DFT results

WNiP (space group P-62m, #189), -2.4% [0001] uniaxial strain by r2SCAN -> density of states within about 0.2 eV of the Fermi level 0.668 states/eV per atom, energy relative to the unstrained cell 4.557 meV/atom, uniaxial stress, positive in tension -4.668 GPa
K3SF (space group Pm-3m, #221) by TM -> formation energy -1.76 eV/atom
MgY2O4 (space group Cmce) by MS1 -> volume 12.4 Å³/atom
Nb2CoAl3 (space group R-3m, #166) by SevenNet-l3i5 (machine-learned potential) -> bulk modulus 162 GPa
LaAlSiO (space group P6_3mc, #186), 2.5 GPa by HSE06 -> lattice constant a 4.085 Å, lattice constant c 10.60 Å, density 4.552 g/cm³, mean distance to the nearest neighbour 2.137 Å, shortest distance from Al to its first shell of neighbours 1.814 Å, longest distance from Al to its first shell of neighbours 1.814 Å
Ba4SnBr10 (space group I4/m, #87) by LDA -> calculated band gap 3.35 eV
magnesium tin nitride (space group Cm, #8) by PBEsol -> lowest optical phonon at the zone centre (negative if imaginary) 101.2 cm⁻¹
Li2TlAsS4 (space group I-42m), +0.5% biaxial strain in the (100) plane by HSE06 -> onset of strong absorption (10 per μm) 3.713 eV, reflectance at 589 nm 17.12 %, refractive index at 589 nm 2.411, extinction coefficient at 589 nm 0.000, refractive index at 193 nm 2.287, extinction coefficient at 193 nm 1.268
Ga2S2Te (space group I41md), -0.5% uniaxial strain along [100] by HSE06 (remark: doubtful: the cell may not be fully relaxed) -> volume 26.1 Å³/atom
h-TiAl2 by LDA -> volume 15.1 Å³/atom; vs measured: volume = 16.09 Å³/atom (diffraction)
SrTa2V2O11 (space group Cm) by HSE06 -> calculated band gap 4.20 eV
ordered PbSn2Se2.5Te0.5 (space group P3m1, #156) by GW (G0W0 from HSE06) -> calculated band gap 0.37 eV
Ca2PbO4 (space group I4/mmm) by PBEsol -> mean electron effective mass 0.43 m_e
HfZrVS6 (space group R3, #146) by rVV10 -> net magnetic moment 0.11 μB/atom
BaSeF6 (space group C2, #5), same cell size and shape as BaSF6 by PBEsol -> mean distance to the nearest neighbour 2.023 Å, mean distance from the Se site to its 4 nearest neighbours 1.852 Å
AgCuInTe3 (space group Cm, #8) by LDA -> calculated band gap 0.00 eV
LaScAl2O6 (space group P-3m1, #164), +1.5% axial strain along [11-20] at fixed cross-section by PBE0 -> calculated band gap 5.82 eV
hydrogen bromide phase III (space group Cmc2_1, #36) by r2SCAN+D3(BJ) (remark: doubtful) -> volume 22.0 Å³/atom; vs measured: volume = 23.36 Å³/atom (diffraction)
Ba4N2BrI (space group R-3m) by MACE-MPA-0 (machine-learned potential) -> volume 31.2 Å³/atom
Ca2La2Pd2CuAg (space group Cm, #8), 1 GPa by LDA -> density of states within about 0.2 eV of the Fermi level 0.702 states/eV per atom
ordered W0.5Mo0.5S1.5Se0.5, free-standing 2D crystal, uniaxially strained in-plane by -2%, normal to a shortest lattice vector by PBEsol -> lowest optical phonon at the zone centre (negative if imaginary) 130.0 cm⁻¹
FePd3B4 (space group Pmm2, #25) by r2SCAN (remark: doubtful: it includes the strain energy of another functional's geometry) -> formation energy 0.01 eV/atom
CsPdO6Br (space group P312, #149), +0.75% isotropic strain within the (11-20) plane by HSE06 -> calculated smallest direct gap 3.235 eV, energy relative to the unstrained cell 0.431 meV/atom, mean in-plane stress, positive in tension 0.792 GPa
LuNiSi2 (space group Cmcm) by r2SCAN -> density 7.997 g/cm³, mean distance to the nearest neighbour 2.489 Å, lattice constant a 3.922 Å, lattice constant b 9.828 Å, lattice constant c 6.246 Å, mean distance from the Si site to its 12 nearest neighbours 2.794 Å
MnBSn (space group P2_1/m, #11) by r2SCAN -> volume 12.9 Å³/atom
MgIn2SiTeSe3 (space group Cm, #8) by AK13 -> onset of strong absorption (10 per μm) 2.140 eV, reflectance at 589 nm 29.80 %, refractive index at 589 nm 3.335, extinction coefficient at 589 nm 0.458, refractive index at 193 nm 1.749, extinction coefficient at 193 nm 2.037
Y2Ni4AlGe3 (space group P-4m2, #115) by HISS -> density of states within about 0.2 eV of the Fermi level 0.414 states/eV per atom
C17H22B10 (space group P-1, #2), 1 GPa by LDA (remark: doubtful) -> hole mass (harmonic mean over directions) 3.272 m_e
Pt5RuZn4 (space group P4/mmm, #123) by vdW-DF-cx -> density of states within about 0.2 eV of the Fermi level 0.541 states/eV per atom
Ga6PAs5 (space group Cm, #8) by HSE06@PBE -> calculated smallest direct gap 1.448 eV
Co3Al2Si (space group P4/mmm, #123), antiferromagnetic order between adjacent (110) planes by r2SCAN -> volume 11.1 Å³/atom
LaCu2BiO2Te2 (space group Cmm2, #35), ordered variant in Cmm2 by SevenNet-0 (machine-learned potential) -> formation energy -1.26 eV/atom